Calculated properties

formula	space group	system	theory	remark	result	expt.
GeSi3	Cm	-1% uniaxial strain along [001]	GFN1-xTB (tight binding)	-	ΔE vs. the undeformed cell 0.678 meV atom⁻¹; stress along the uniaxial loading direction (positive for tension) -0.895 GPa	-
Cl1 F1 Na6 O8 Te2	Fm-3m, No. 225	-	MS2	doubtful: it includes the strain energy of another functional's geometry	formation energy from the elements -1.69 eV atom⁻¹	-
Al4 Co3	C2/m, No. 12	-	DFT-PBE	-	formation energy from the elements -0.23 eV atom⁻¹	-
3R-MoS2	-	-0.75% (0001) biaxial strain	GFN1-xTB (tight binding)	doubtful: it relaxed to a cell whose proportions differ from the given one's by over 8%; without LO-TO splitting	maximum zone-center phonon frequency (no LO-TO splitting) 408 cm-1	unstrained MoS2 (P63/mmc): highest zone-centre phonon 470 cm⁻¹ (300 K, infrared reflectivity)
Al5 Ni1	R-3c, No. 167	-	MACE-MPA-0 (machine-learned potential)	-	bulk modulus K 96 GPa	-
Al1 Ti1	Pmmm, No. 47	ordered, space group P4/mmm	DFT-PBE	-	computed band gap 0.00 eV	Al1 Ti1 (phase not stated): band gap 0 eV (metallic, no gap)
ordered GaSe0.5S0.5	-	two-dimensional crystal	PW91	doubtful	EA 4.24 eV	-
Ta3Nb3C4	P3m1	-	DFT-PBEsol	-	formation energy from the elements -0.42 eV atom⁻¹	-
C2 Ca1 Hg1 O6	R-3, No. 148	-	mBJ	-	electron effective mass m* 1.10 mₑ	-
Co1 Fe1 Mn2	P4mm, No. 99	biaxially strained by +1.5% in the (110) plane, cell otherwise fixed	DFT-PBE	-	density of states within about 0.2 eV of the Fermi energy 0.894 states/eV per atom; mean carrier speed at the Fermi energy 1.944 10⁵ m/s; spin polarization near EF 56.05 %; max. atomic spin moment ms 2.732 μB; ΔE vs. the undeformed cell 6.249 meV atom⁻¹; average in-plane normal stress (+ tensile, − compressive) 5.978 GPa	-
La1 Nb2 O8 Y1	P2, No. 3	+0.75% (100) biaxial strain	PET-OMat-S (machine-learned potential)	-	ΔE vs. the undeformed cell 1.023 meV atom⁻¹; average in-plane normal stress (+ tensile, − compressive) 1.634 GPa	-
Al1 Ga2 N3	P3m1, No. 156	-	DFT (LDA)	-	G_Hill 114.9 GPa; Young's modulus (Voigt–Reuss–Hill average) 290.5 GPa; single-crystal elastic constant C11 396.1 GPa; single-crystal elastic constant C12 127.7 GPa; single-crystal elastic constant C13 92.87 GPa	-
Te8 V1 Zr1	P422, No. 89	uniaxial strain ∥ [110]: -1%	DFT-PBEsol	-	average Poisson strain 0.213 %	-
Al1 Nb1 O2	R-3m, No. 166	-	SevenNet-l3i5 (machine-learned potential)	without LO-TO splitting	maximum zone-center phonon frequency (no LO-TO splitting) 796 cm-1	-
HfZr3Cu2	P2/m	+4.5% shear strain between [001] and [010]	DFT-PBE	-	average distance from each atom to its closest neighbor 2.810 Å; minimum distance from Cu to its nearest neighbors 2.795 Å; longest center-to-vertex distance in the Cu coordination polyhedron 3.284 Å	-
C1 P2 Ti4	P-62m, No. 189	-	DFT-PBE	-	average volume per atom 13.7 A^3/atom	-
Al1 F6 K2 Na1	Fm-3m, No. 225	+1.5% (111) biaxial strain	DFT-PBEsol	doubtful	reciprocal of the direction-averaged inverse hole effective mass 4.019 mₑ	-
Mg1 O3 Ti1	C2/m, No. 12	+1.5% (001) biaxial strain	MACE-MPA-0+D3(BJ) (machine-learned potential)	without LO-TO splitting	maximum zone-center phonon frequency (no LO-TO splitting) 828 cm-1	unstrained Mg1 O3 Ti1 (R-3): highest zone-centre phonon 714 cm⁻¹ (powder, 293 K, Raman spectroscopy)
Co3 Mn5 Pt2	P4/mmm, No. 123	-	DFT-PBEsol	-	computed band gap 0.00 eV	-
ordered CdS0.5Te0.5	P3m1, No. 156	-	DFT (r2SCAN)	-	computed minimum direct energy gap 0.467 eV	-
Ba2 Hf1 O12 Sc4 Zr1	Pm, No. 6	at p = 8 GPa	DFT-PBEsol	-	lattice parameter a 5.325 Å; unit-cell parameter b 8.077 Å; lattice parameter c 5.577 Å; volumetric mass density 6.343 g/cm3; average distance from each atom to its closest neighbor 2.098 Å; minimum distance from Ba to its nearest neighbors 2.458 Å	-
Li2 Mn1 O8 V3	P6_3mc, No. 186	+4.5% [1-100]/[0001] shear strain	DFT-PBE	-	max. atomic spin moment ms 3.591 μB; ΔE vs. the undeformed cell 1.319 meV atom⁻¹; shear stress 0.996 GPa	-
KYF4	R-3m	-	PET-MAD-S 1.6 (machine-learned potential)	-	average volume per atom 15.8 A^3/atom	KYF4 (P32): volume 16.39 Å³/atom (293 K, diffraction)
C5 Si3 Ti2	R3m, No. 160	cell parameters taken from Zr2Si3C5	DFT (r2SCAN)	-	electron effective mass m* 0.81 mₑ	-
orthorhombic LiMgN	-	-	PET-MAD-S 1.6 (machine-learned potential)	-	average volume per atom 10.2 A^3/atom	-
HfGeSi4N8	I-4	-	AM05	-	computed band gap 2.31 eV	-
Cd5 S6 Zn1	P3m1, No. 156	biaxially strained by +1% in the (0001) plane, cell otherwise fixed	Stillinger-Weber (force field)	-	ΔE vs. the undeformed cell 2.455 meV atom⁻¹; average in-plane normal stress (+ tensile, − compressive) 1.610 GPa	-
Ru2PtNi	P4mm	+2.4% biaxial strain in the (001) plane	DFT-PBEsol	-	average volume per atom 13.3 A^3/atom	-
TaNb2VO10	Pm	-	PET-OMAD-S (machine-learned potential)	-	average volume per atom 13.1 A^3/atom	-
K2Sn2O3	I213	+1.6% biaxial strain in the (111) plane, other dimensions held	DFT-PBEsol	doubtful	electron effective mass m* 0.71 mₑ	-
Ba1 S3 V1	P6_3/mmc, No. 194	cell parameters taken from BaZrS3	DFT (r2SCAN)	-	density of states within about 0.2 eV of the Fermi energy 0.408 states/eV per atom; spin polarization near EF 94.16 %; max. atomic spin moment ms 1.314 μB	-
Nb1 O4 V1	I-4m2, No. 119	ferromagnetic (110) sheets with alternating magnetization	DFT-PBEsol	-	average volume per atom 11.7 A^3/atom	-